Calculated properties

When ScInO3 (space group R3c, #161) (using the ScBiO3 cell parameters) is calculated with DFT-PBE (remark: doubtful), the hole eff. mass (directional harmonic avg.) is 0.894 m_0.

When CsAuCuI3 (space group Ama2, #40) is calculated with DFT-PBE, the hole eff. mass (directional harmonic avg.) is 1.661 m_0.

We ran r²SCAN+rVV10 on SnGeO2 (space group P4/nmm) and found that its hole eff. mass (directional harmonic avg.) is 0.880 m_0.

We ran DFT-r2SCAN on delafossite CuAlO2 (space group R-3m, #166) (remark: doubtful) and found that its hole eff. mass (directional harmonic avg.) is 2.471 m_0. When CuAlO2 (R-3m) is measured, the hole mass is 0.9 m_e (delafossite 3R, single crystal, in the basal plane, 300 K, ARPES).

When Hf2ZrTiO8 (space group P-42m, #111) ((001) biaxial strain, ε = -1.2%) is calculated with DFT-r2SCAN (remark: doubtful), the hole eff. mass (directional harmonic avg.) is 2.592 m_0 and the elastic strain energy is 4.857 meV per atom.

We ran DFT-PBE on MgGeO2 (space group Cmc2_1, #36) and found that its hole eff. mass (directional harmonic avg.) is 0.989 m_0.

We ran DFT-r2SCAN on Li7TaO6 (space group R3, #146) and found that its hole eff. mass (directional harmonic avg.) is 1.171 m_0.

When Y2CdSe4 (space group Fd-3m, #227) is calculated with DFT (LDA), the hole eff. mass (directional harmonic avg.) is 0.289 m_0.

We ran GFN1-xTB (tight binding) on W2Mo2Se7Te (space group Pm) (+1.5% biaxial strain in the (100) plane, other dimensions held) (remark: doubtful: it relaxed to a cell whose proportions differ from the given one's by over 8%) and found that its hole eff. mass (directional harmonic avg.) is 0.556 m_0, its elastic strain energy is 4.689 meV per atom and its direction-averaged in-plane stress σip (positive for tension) is 2.486 GPa.

When HfGeO4 (space group Cmmm) is calculated with DFT-PBE, the hole eff. mass (directional harmonic avg.) is 1.742 m_0, the Hill-averaged shear modulus GH is 110.2 GPa, the E_VRH is 281.0 GPa, the Poisson's ratio νH in the Hill approximation is 0.274 and the speed of sound (longitudinal, polycrystalline) is 6.767 km/s.

When RbLaS2 (space group R-3m) (-0.8% uniaxial strain along [0001]) is calculated with DFT-PBEsol, the hole eff. mass (directional harmonic avg.) is 0.742 m_0, the elastic strain energy is 0.328 meV per atom and the σ (uniaxial, tension positive) is -0.400 GPa.

We ran WC on ordered LaCl1.5Br1.5 (space group Pm, #6) (remark: doubtful) and found that its hole eff. mass (directional harmonic avg.) is 0.896 m_0.

We ran vdW-DF-C09 on ordered Sc0.5Al0.5N (space group P4/mmm, #123) (+1.5% [100]/[001] shear strain) and found that its hole eff. mass (directional harmonic avg.) is 0.321 m_0, its elastic strain energy is 1.432 meV per atom and its τ is 3.055 GPa.

We ran DFT-PBEsol on wurtzite GaN ((0001) biaxial strain, ε = +1%) and found that its hole eff. mass (directional harmonic avg.) is 0.339 m_0, its elastic strain energy is 2.758 meV per atom and its direction-averaged in-plane stress σip (positive for tension) is 4.093 GPa. Experimentally, unstrained GaN (P63mc) has a hole mass of 0.6 m_e (300 K).

We ran GFN1-xTB (tight binding) on PbSi3C4 (space group P3m1, #156) and found that its hole eff. mass (directional harmonic avg.) is 1.504 m_0, its Hill-averaged shear modulus GH is 108.5 GPa, its E_VRH is 269.7 GPa, its stiffness matrix element C11 is 336.8 GPa and its stiffness matrix element C12 is 109.1 GPa.

We ran LAK on ordered Sn0.5Si0.5O2 (space group R-3m, #166) (remark: doubtful) and found that its hole eff. mass (directional harmonic avg.) is 3.930 m_0.

When La2ScInO6 (space group P2_1/c, #14) ((001) biaxial strain, ε = +2.4%) is calculated with r²SCAN+SOC, the hole eff. mass (directional harmonic avg.) is 1.302 m_0.

We ran DFT-PBEsol on a two-dimensional (2D) nanosheet of Tl2AlGaSe2Te2 and found that its hole eff. mass (directional harmonic avg.) is 0.227 m_0.

When GaAl2P3 (space group C222) (-2% biaxial strain in the (010) plane) is calculated with DFT-PBEsol, the hole eff. mass (directional harmonic avg.) is 0.298 m_0, the elastic strain energy is 7.074 meV per atom and the direction-averaged in-plane stress σip (positive for tension) is -2.784 GPa.

We ran GFN1-xTB (tight binding) on willemite-II Si3N4 (-0.75% [111] uniaxial strain) (remark: doubtful) and found that its hole eff. mass (directional harmonic avg.) is 2.409 m_0.

When anatase-type ZrO2 (space group I41/amd) (-3% biaxial strain in the (110) plane, other dimensions held) is calculated with DFT (LDA) (remark: doubtful), the hole eff. mass (directional harmonic avg.) is 1.109 m_0.

When ZrI4 (space group P2/c, #13) is calculated with r²SCAN+D3(BJ), the hole eff. mass (directional harmonic avg.) is 0.727 m_0.

When Cd3ZnS2Se2 (space group R3m, #160) (biaxially strained by +3% in the (11-20) plane, cell otherwise fixed) is calculated with DFT-PBEsol, the hole eff. mass (directional harmonic avg.) is 0.167 m_0, the elastic strain energy is 16.48 meV per atom and the direction-averaged in-plane stress σip (positive for tension) is 3.550 GPa.

We ran DFT-PBEsol on ordered Mg0.25Zn0.75O (space group Amm2, #38) ((010) biaxial strain, ε = -1.2%) and found that its hole eff. mass (directional harmonic avg.) is 0.614 m_0, its elastic strain energy is 2.436 meV per atom and its direction-averaged in-plane stress σip (positive for tension) is -2.511 GPa.